compound	space group	system	measured	theory	remark	result
TiNbSiGe	Cm	-	-	DFT (PBE)	-	a-axis length 8.895 Å; b 3.620 Å; unit-cell edge length c 4.658 Å
In2AlGaTe4	P3m1, no. 156	Ge at the Al position (Ge_Al), 1/4 substitution	-	r²SCAN+D3(BJ)	-	a-axis length 4.200 Å; unit-cell edge length c 17.58 Å; average bond length at the dopant site (4 nearest neighbors) 2.723 Å; relative variation of the volume per atom 0.259 %
CdZn3O4	P3m1, no. 156	Li at the Zn position (Li_Zn) (site 2 of 3), 1/12 substitution	-	DFT (PBE)	-	a-axis length 3.337 Å; unit-cell edge length c 10.97 Å; average bond length at the dopant site (4 nearest neighbors) 2.026 Å; relative variation of the volume per atom -1.300 %
zincblende SiGe	F-43m, no. 216	B at the Si position (B_Si), 1/16 substitution	-	DFT (PBE)	-	a-axis length 5.546 Å; average bond length at the dopant site (4 nearest neighbors) 2.143 Å; relative variation of the volume per atom -2.715 %
Ga3Sn	Cm, no. 8	-	-	DFT (PBE)	-	a-axis length 7.746 Å; b 5.226 Å; unit-cell edge length c 4.575 Å; volumetric mass density 5.881 g/cm3; nearest-neighbor distance averaged over all atoms 2.602 Å; β angle of the conventional unit cell 91.07 °
In5AlAs6	P1	-	-	DFT (r2SCAN)	-	a-axis length 4.263 Å; b 8.531 Å; unit-cell edge length c 9.543 Å
Si18C17N	R3m, no. 160	-	-	DFT (LDA)	-	a-axis length 9.173 Å; unit-cell edge length c 14.98 Å
Mg2Pr	I41/amd	-	-	DFT (PBE)	-	a-axis length 6.182 Å; unit-cell edge length c 8.710 Å; volumetric mass density 3.782 g/cm3; nearest-neighbor distance averaged over all atoms 3.261 Å; mean nearest-neighbour (NN) distance of praseodymium for a coordination number of 16 3.660 Å
Si16C15N	I-43m, no. 217	-	-	DFT (PBEsol)	-	a-axis length 8.693 Å
VMoN2	P-3m1, no. 164	-	-	DFT (PBE)	-	a-axis length 2.812 Å; unit-cell edge length c 5.490 Å; volumetric mass density 7.725 g/cm3; nearest-neighbor distance averaged over all atoms 2.101 Å; shortest interatomic contact 2.075 Å
Sr2TiReO6	Fm-3m, no. 225	Ca at the Sr position (Ca_Sr), 1/8 substitution	-	DFT (PBEsol)	-	a-axis length 7.839 Å; average bond length at the dopant site (12 nearest neighbors) 2.752 Å; relative variation of the volume per atom -0.410 %
Ge3SiO8	R-3, no. 148	Ga at the Ge position (Ga_Ge), 1/6 substitution	-	DFT (r2SCAN)	-	a-axis length 6.530 Å; unit-cell edge length c 8.224 Å; average bond length at the dopant site (6 nearest neighbors) 1.998 Å; relative variation of the volume per atom 1.127 %
TiSi2C3	P63mc	N substituting for C (next to 4 Si), 5.56% N	-	DFT (r2SCAN)	-	a-axis length 3.133 Å; unit-cell edge length c 15.78 Å; average bond length at the dopant site (4 nearest neighbors) 1.934 Å; relative variation of the volume per atom -0.546 %
CdInGaSe4	I-4, no. 82	Zn at the Ga position (Zn_Ga), 1/5 substitution	-	DFT (PBE)	-	a-axis length 5.851 Å; unit-cell edge length c 11.56 Å; average bond length at the dopant site (4 nearest neighbors) 2.483 Å; relative variation of the volume per atom -0.432 %
half-Heusler NbCoSn	-	-	a = 5.953 Å (polycrystal, X-ray powder diffraction), density 8.51 g/cm³ (half-Heusler, polycrystal, 99.86% dense, spark plasma sintered, Archimedes)	DFT (PBEsol)	-	a-axis length 5.891 Å; volumetric mass density 8.789 g/cm3; nearest-neighbor distance averaged over all atoms 2.551 Å; mean nearest-neighbour (NN) distance of tin for a coordination number of 4 2.551 Å
cubic BP	-	-	a = 4.54 Å (zincblende, 298 K)	DFT (PBEsol)	-	a-axis length 4.521 Å
SnPt2Se6	P-3m1, no. 164	Sb at the Se position (Sb_Se) (site 2 of 3), 4.17% Sb doping	-	r²SCAN+D3(BJ)	-	a-axis length 3.778 Å; unit-cell edge length c 16.36 Å; average bond length at the dopant site (3 nearest neighbors) 2.861 Å; relative variation of the volume per atom -1.268 %
Ge2SiC	R3m	P substituting for Si, 1 in 7	-	DFT (LDA)	-	a-axis length 3.537 Å; unit-cell edge length c 17.57 Å; mean separation between the doped site and its nearest neighbour (NN) 1.832 Å; relative variation of the volume per atom -0.062 %
CaMg14Nb	P-6m2, no. 187	-	-	DFT (PBEsol)	-	a-axis length 6.419 Å; unit-cell edge length c 10.17 Å
B11 TiCu	-	-	a = 3.11, c = 5.89 Å (γ, B11); TiCu (amorphous): density 6.25 g/cm³	DFT (PBE)	-	a-axis length 3.123 Å; unit-cell edge length c 5.926 Å; volumetric mass density 6.403 g/cm3; nearest-neighbor distance averaged over all atoms 2.606 Å; shortest interatomic contact 2.567 Å
Ru8CuAl7	I4/mmm, no. 139	-	-	DFT (r2SCAN)	-	a-axis length 8.430 Å; unit-cell edge length c 5.941 Å
Fe2CoNi	Pmma, no. 51	-	-	DFT (PBEsol)	-	a-axis length 3.518 Å; b 3.472 Å; unit-cell edge length c 7.039 Å; volumetric mass density 8.856 g/cm3; nearest-neighbor distance averaged over all atoms 2.466 Å; shortest interatomic contact 2.462 Å
InGa2Al2P5	Imm2, no. 44	Si at the Al position (Si_Al) (site 2 of 2), 25% Si doping	-	DFT (LDA)	-	a-axis length 3.903 Å; b 3.869 Å; unit-cell edge length c 27.18 Å; average bond length at the dopant site (4 nearest neighbors) 2.281 Å; relative variation of the volume per atom -1.400 %
chalcopyrite CuInSe2	-	Cd at the In position (Cd_In), 1/8 substitution	-	DFT (PBEsol)	-	a-axis length 5.743 Å; unit-cell edge length c 11.64 Å; average bond length at the dopant site (4 nearest neighbors) 2.623 Å; relative variation of the volume per atom -0.343 %
Cd2ZrO4	I41/amd	N substituting for O, 1 in 16	-	DFT (PBE)	-	a-axis length 6.607 Å; unit-cell edge length c 9.379 Å; mean separation between the doped site and its nearest neighbour (NN) 2.097 Å; relative variation of the volume per atom 0.313 %
MoCrO4	Cmmm	-	-	DFT (PBE)	not the ground state	a-axis length 6.494 Å; b 6.715 Å; unit-cell edge length c 2.919 Å; volumetric mass density 5.529 g/cm3; nearest-neighbor distance averaged over all atoms 1.950 Å; shortest interatomic contact 1.930 Å
Zn5S2Se2Te	I-4m2, no. 119	-	-	DFT (PBE)	-	a-axis length 4.050 Å; unit-cell edge length c 28.38 Å; volumetric mass density 4.828 g/cm3; nearest-neighbor distance averaged over all atoms 2.453 Å; shortest interatomic contact 2.395 Å
CuSnF6	P-1, no. 2	In at the Sn position (In_Sn), 1/4 substitution	-	DFT (PBEsol)	-	a-axis length 5.129 Å; b 5.160 Å; unit-cell edge length c 5.472 Å; average bond length at the dopant site (6 nearest neighbors) 2.091 Å; relative variation of the volume per atom -2.384 %
SnSi5	P3m1, no. 156	-	-	DFT (PBEsol)	-	a-axis length 3.969 Å; unit-cell edge length c 9.760 Å
BaPbTi2O6	Pmm2, no. 25	-	-	DFT (PBE)	-	a-axis length 3.908 Å; b 7.801 Å; unit-cell edge length c 4.599 Å; volumetric mass density 6.352 g/cm3; nearest-neighbor distance averaged over all atoms 2.025 Å; mean nearest-neighbour (NN) distance of titanium for a coordination number of 5 1.950 Å
HfZrTi2O8	Pm, no. 6	N at the O position (N_O) (site 1 of 8), 6.25% N doping	-	DFT (LDA)	-	a-axis length 6.178 Å; b 3.850 Å; unit-cell edge length c 9.154 Å; average bond length at the dopant site (3 nearest neighbors) 2.049 Å; relative variation of the volume per atom 1.113 %
MgHgSe2	R3m, no. 160	-	-	DFT (r2SCAN)	-	a-axis length 4.303 Å; unit-cell edge length c 20.86 Å; volumetric mass density 5.702 g/cm3; nearest-neighbor distance averaged over all atoms 2.603 Å; shortest interatomic contact 2.578 Å